First-principles data

Crystal & Symmetry & Functional & Calculated smallest direct gap [eV] & expt. \\
\hline
trigonal ordered In$_{0.25}$Ga$_{0.75}$Se & P3m1 & PBE+D3(BJ) & 0.554 & - \\
B1 RbH & - & HSE03 & 3.627 & band gap 4.91 eV (powder, optical transmission) \\